DFT results

With r²SCAN+rVV10, we obtain for rhombohedral B1 Lu1 N2 (R3̄m) a cell volume per atom of 13.1 Å^3/atom.

Calculations on cubic Ac₂BiTe (actinium bismuth telluride) (Fd3̄m) with r2SCAN yield a net magnetic moment μ of 0.00 μB/atom.

With VASP (PBE), we obtain for a 9-µm-thick wurtzite BN drift layer doped at 2×10¹⁵ cm⁻³ (remark: an upper limit) a log10(J_tunnel) at V_BR of -20 A/cm².

With HSE (33% exact exchange) defect and phase energies in mass action, we obtain for ZnTe (dopant: Li, doping density: 10^19.5/cm³, growth: 1000 °C at anion share 0.85) a log10 concentration at the solubility limit (at./cm³) of 20.46 and a dopant supersaturation of -0.191 eV.

Calculations on tetragonal NdRh₄Ga₄ intermetallic (P4/nmm) with r2SCAN yield a heat of formation of -0.83 eV/atom.

With VASP (PBEsol with hybrid band edges), we obtain for ZnTe, doped with 10^19.43 cm⁻³ As, grown at 1000 °C with anion share 0.25 and 10^0 bar of hydrogen, annealed at 700 °C a log₁₀ of the valence-band hole concentration in cm⁻³ of 19.40, a log10(compensating charge concentration [cm^-3]) of 18.2 and a dopant supersaturation of -0.0569 eV.

Calculations on rhombohedral Ba₂Sr₂Cu₁₅ intermetallic (R3̄m) with PBE yield a cell volume per atom of 20.2 Å^3/atom.

Calculations on monoclinic H2 Hf1 O6 P2 (P2₁/c) with r²SCAN+rVV10 yield a density ρ of 3.48 g cm⁻³, a decomposition energy (negative if stable) of 20 meV atom⁻¹ and a cohesive energy of the solid of 5.57 eV/atom.

Calculations on monoclinic ordered RbBa₀.₅Ca₀.₅F₃ (P2₁) with LDA yield a heat of formation of -3.60 eV/atom.

Calculations on cubic K₃Sb with r²SCAN+rVV10 yield a net magnetic moment μ of 0.00 μB/atom.

Calculations on orthorhombic F1 O1 Sc1 (Pca2₁) with r²SCAN+rVV10 yield a self-trapping energy E_ST for electrons of 0.51 eV, an electron polaron level below the CBM of 1.53 eV and an activation energy for electron hopping of 0.07 eV.

With r2SCAN, we obtain for the (0001) surface plane of hexagonal Ni₃GaTe₂ (nickel gallium telluride) (P6₃/mmc) (non-spin-polarized) a work function φ of 4.38 eV.

With PBEsol, we obtain for F adsorbed on the Si-terminated 3C-SiC(111) surface (remark: counted from the hydrogen-terminated face) a change in surface stress of -0.0828 N/m.

With r²SCAN+rVV10, we obtain for YAuTe2 (C2/m) a heat of formation of -0.91 eV/atom.

With HSE06, we obtain for TlAcOF2 (P4/nmm) a calculated minimum direct band gap of 3.47 eV.

Calculations on the tetragonal BaNi₂As₂ (001) surface (I4/mmm) (non-spin-polarized) with r2SCAN yield a specific surface energy of 0.73 J/m^2.

With r2SCAN, we obtain for LaY2Pd (Pnma) a net magnetic moment μ of 0.23 μB/atom.

With r2SCAN, we obtain for cubic Co₂VSi (cobalt vanadium silicide) (Fm3̄m) a maximum on-site magnetic moment of 1.20 μB, a magnetisation μ_0M of 0.78 T, an absolute value of the spin polarization at E_F of 100 % and an energy by which FM order is favored over the best competing order of 99 meV per magnetic atom.

Calculations on orthorhombic NbCo₂Ni intermetallic (Ama2) with r2SCAN yield a density ρ of 9.28 g cm⁻³, a decomposition energy (negative if stable) of 6 meV atom⁻¹, a cohesive energy of the solid of 5.26 eV/atom and a Fermi-level density of states of 0.49 per eV per atom.

Calculations on Mo3+-doped Cs₂KInBr₆ compressed to 0.4 GPa with embedded-cluster CASCI(3,5) on r²SCAN orbitals yield a ²E level of 1.233 eV, a ⁴T_2 absorption of 2.393 eV, a ⁴T_2 Stokes shift of 0.501 eV and a luminescence energy of 1.233 eV.

Calculations on MgInAlO4 (P2/m) with a hybrid's calculation of manganese's light (HSE06 ΔSCF on r²SCAN+U's structure, scaled to measurement) yield a Mn⁴⁺ ²E emission energy of 1.96 eV.

With r²SCAN+rVV10, we obtain for rhombohedral IrF₃ (iridium fluoride) (R3̄c) a density ρ of 8.78 g cm⁻³, a decomposition energy (negative if stable) of -52 meV atom⁻¹ and a cohesive energy of the solid of 4.11 eV/atom.

Calculations on C-face 3C-SiC(111) with a mixed termination of 1/3 CN, 1/3 NC and 1/3 P under +2% strain with VASP (PBE) (remark: counted from the hydrogen-terminated face) yield a change in surface stress of -5.42 N/m.

With G0W0 from r²SCAN (with r²SCAN's spin-orbit coupling added), we obtain for monoclinic O7 Pb2 S2 (Pm) a calculated minimum direct band gap (G0W0+SOC) of 5.43 eV and a calculated ΔE_g (direct minus fundamental, SOC-corrected G0W0) of 0.05 eV.

Calculations on trigonal LiAgF₆ (lithium silver fluoride) (P3̄1c) with r²SCAN+rVV10 yield a density ρ of 3.79 g cm⁻³, a decomposition energy (negative if stable) of 32 meV atom⁻¹ and a cohesive energy of the solid of 2.71 eV/atom.

Calculations on orthorhombic CeNiGe (cerium nickel germanide) (Pnma) with r2SCAN yield a density ρ of 8.05 g cm⁻³, a cohesive energy of the solid of 4.91 eV/atom and a Fermi-level density of states of 0.651 per eV per atom.

Calculations on YPd2Bi (Fm-3m) (compare: mixture) with BEEF-vdW yield a BEEF-vdW formation energy of -0.745 eV/atom, a standard deviation σ_BEEF of the formation energy E_f of 0.086 eV/atom, an ensemble spread of the energy of decomposition into competing phases of 55 meV atom⁻¹ and an ensemble probability of stability against decomposition into its competing phases of 24 %.

Calculations on cubic La₃PbO (lanthanum lead oxide) (Pm3̄m) with r2SCAN yield a calculated band gap of 0.00 eV.

Calculations on GaAs–GaP mixed crystal with 45% GaP and Mg impurities at a density of 10^18.2 cm⁻³ (growth conditions: 850 °C, anion share 0.5) with VASP (PBEsol with hybrid band edges) yield a log₁₀ of the valence-band hole concentration in cm⁻³ of 18.12, a log10(compensating charge concentration [cm^-3]) of 15.66, a log10 concentration at the solubility limit (at./cm³) of 18.37 and a dopant supersaturation of -0.0737 eV.

With our DFT code (PBEsol), we obtain for Si: silicon with 1 B and 1 Sn added, and 3 Si removed, in charge state −1, structure 24e1ac an E − E_initial of -1.07 eV.

Calculations on the (021) surface plane of orthorhombic BaSi₂ (barium silicide) (Cmmm) with PBE yield a work function φ of 3.09 eV.

With r²SCAN+rVV10, we obtain for Mg2RuH6 (Fm-3m) a heat of formation of -0.41 eV/atom.